Cs2AgI3 (space group Pnma) by hybrid DFT (HSE06) → calculated E<sub>g</sub> 3.83 eV
Fe<sub>2</sub>O<sub>12</sub>W<sub>3</sub> (space group R-3) by r2SCAN+U → density 4.80 g/cm³, energy relative to the most stable decomposition products 44 meV/atom; vs experiment: Fe2O12W3 (tetragonal): density = 7150 kg/m³
Al<sub>7</sub>GaRu<sub>5</sub> (space group I4mm) by r2SCAN, from the Fermi surface → average plasma frequency ω<sub>p</sub> 3.75 eV
ruthenium monophosphide (space group P2<sub>1</sub>3), (111) slab by DFT (r2SCAN) → ΔE<sub>ads</sub> of undissociated H<sub>2</sub> at the r²SCAN level -0.62 eV
O<sub>8</sub>Rh<sub>2</sub>SnZn<sub>3</sub> (space group C2/m) by DFT (r2SCAN) → ΔE<sub>f</sub> -1.43 eV/atom
NbZnGa2 (space group I4/mmm) by revTPSS → net magnetization 0.00 Bohr magnetons per atom
Be<sub>2</sub>Si<sub>2</sub>TaY (space group P-3m1) by DFT (r2SCAN) → atomic volume 14.8 Å3/atom
Sc2Zr3HgB8Bi (space group P3m1) by DFT (r2SCAN) → ΔE<sub>f</sub> -0.85 eV/atom
calcium fluoroberyllate (space group I4<sub>1</sub>/amd) by a hybrid's calculation of manganese's light (HSE06 ΔSCF on r2SCAN+U's structure, scaled to measurement) → photon energy of Mn(II) emission 2.63 eV
Mo<sub>5</sub>N<sub>8</sub> (space group P2/m) by DFT (r2SCAN) → net magnetization 0.00 Bohr magnetons per atom
strontium yttrium tantalate (space group P2<sub>1</sub>/c), (001) slab by band alignment (HSE06, as a correction to r2SCAN) (remark: from the mean of two faces 1.4 eV apart; about 1.6 eV more on a face of like energy) → HSE06 valence band offset (hole barrier) from GaN -0.47 eV, HSE06 barrier min(Φ<sub>e</sub>, Φ<sub>h</sub>) for injection from GaN at the most stable surface -0.47 eV
Re7MnB16 (space group P-6m2) by DFT (r2SCAN) → density 11.88 g/cm³, energy relative to the most stable decomposition products 25 meV/atom
Sr3Al2O6 (space group I4/mmm) by DFT (r2SCAN) → high-frequency dielectric constant ε<sub>∞</sub> (r2SCAN) 3.41
Mg<sub>2</sub>O<sub>5</sub>Sc<sub>2</sub> (space group Cmcm) by DFT (r2SCAN) → net magnetization 0.00 Bohr magnetons per atom
AuGaTe<sub>2</sub> (space group Pmc2<sub>1</sub>) by hybrid DFT (HSE06) → calculated E<sub>g</sub> 0.00 eV
Ca<sub>3</sub>GeS<sub>4</sub> (space group Fmm2) by DFT (r2SCAN) → calculated lowest direct bandgap 2.09 eV
SrCoAl4 (space group Pmma) by DFT (r2SCAN) → atomic volume 18.9 Å3/atom
AlBeCuMgS<sub>4</sub> (space group P2<sub>1</sub>/c) by DFT (r2SCAN) → bulk modulus K 66 GPa
O<sub>6</sub>TiY<sub>3</sub> (space group Ia-3) by r2SCAN+U → density 4.90 g/cm³, energy relative to the most stable decomposition products 53 meV/atom
CaGeLu<sub>2</sub>Rh<sub>2</sub>Si<sub>2</sub> (space group Cmcm) by DFT (r2SCAN) → calculated E<sub>g</sub> 0.00 eV
PbNi2O3 (space group P4/nmm) by r2SCAN+U → calculated E<sub>g</sub> 1.46 eV
Hg<sub>3</sub>N<sub>12</sub>Nb<sub>13</sub> (space group P-6m2), (0001) slab by DFT (r2SCAN) → surface energy σ 0.44 J/m²
Mg<sub>3</sub>O<sub>6</sub>W (space group P2<sub>1</sub>/c) by r2SCANh → net magnetization 0.00 Bohr magnetons per atom
CoNi<sub>3</sub>Te<sub>8</sub> (space group R-3m), (01-12) slab by the study of adsorption in HSE06+D4 (starting from r2SCAN's structures) → Cl* adsorption energy ΔE<sub>ads</sub> (hybrid DFT, HSE06+D4) -0.34 eV